| Compound | Symmetry | Method | Result | experimental value |
|---|---|---|---|---|
| GaF3 | R-3c | HSE06 | lattice constant a 5.084 Å; lattice constant c 13.091 Å | a = 5.012, c = 12.99 Å (293 K, diffraction) |
| EuZn2P2 | P-3m1 | LAK | lattice constant a 4.112 Å; lattice constant c 7.003 Å | a = 4.087, c = 7.008 Å (trigonal CaAl2Si2-type, 300 K, powder XRD Rietveld refinement) |
| marcasite-type osmium diphosphide | - | r²SCANh | lattice constant a 5.090 Å; lattice constant b 5.896 Å; lattice constant c 2.928 Å | a = 5.084, b = 5.874, c = 2.904 Å (single crystal, 120 K, single-crystal X-ray diffraction, on the paper's own axes) |
| Mo2BC | Cmcm | PBEsol | lattice constant a 3.079 Å; lattice constant b 17.349 Å; lattice constant c 3.047 Å | - |
| Cs3Nb2AsSe11 | Cc | revPBE+D3 | lattice constant a 15.069 Å; lattice constant b 13.740 Å; lattice constant c 10.086 Å; cell angle β 97.63 degrees | - |
| strontium pyroniobate | Cmc21 | HSEsol | lattice constant a 3.924 Å; lattice constant b 26.767 Å; lattice constant c 5.657 Å | a = 3.933, b = 26.726, c = 5.683 Å (on the paper's own axes) |
| PdPb2 | I4/mcm | LAK | lattice constant a 7.193 Å; lattice constant c 6.153 Å | a = 6.849, c = 5.833 Å (CuAl2 type, X-ray diffraction) |
| potassium triborate | P21/c | optB86b-vdW | lattice constant a 9.249 Å; lattice constant b 6.661 Å; lattice constant c 21.075 Å; cell angle β 94.72 degrees | - |
| Pd2Al | Pnma | rVV10 | lattice constant a 5.521 Å; lattice constant b 4.130 Å; lattice constant c 7.908 Å | - |
| Li3Al2 | R-3m | AM05 | lattice constant a 4.435 Å; lattice constant c 13.984 Å | a = 4.508, c = 14.259 Å |
| Sm4GaSbS9 | Aea2 | vdW-DF2 | lattice constant a 14.083 Å; lattice constant b 14.519 Å; lattice constant c 14.720 Å | a = 13.64, b = 13.983, c = 14.166 Å (293 K, diffraction, on the paper's own axes) |
| rhombohedral BiI3 | R-3 | SCAN | lattice constant a 7.656 Å; lattice constant c 21.430 Å | a = 7.519, c = 20.721 Å (single crystal, 298 K) |
| body-centered cubic metallic lithium | - | rev-vdW-DF2 | lattice constant a 3.430 Å | a = 3.509 Å (bcc, 293 K) |
| Pb2V2O5(SeO3)2 | P-1 | r²SCAN+D3 | lattice constant a 6.812 Å; lattice constant b 7.155 Å; lattice constant c 9.802 Å; cell angle α 96.59 degrees; cell angle β 93.36 degrees; cell angle γ 95.52 degrees | - |
| chalcopyrite AgInSe2 | I-42d | LAK | lattice constant a 6.289 Å; lattice constant c 12.054 Å | a = 6.102, c = 11.69 Å (chalcopyrite, 298 K) |
| alpha-nickel sulphide | P63/mmc | AM05 | lattice constant a 3.403 Å; lattice constant c 5.064 Å | a = 9.616 Å (hexagonal) |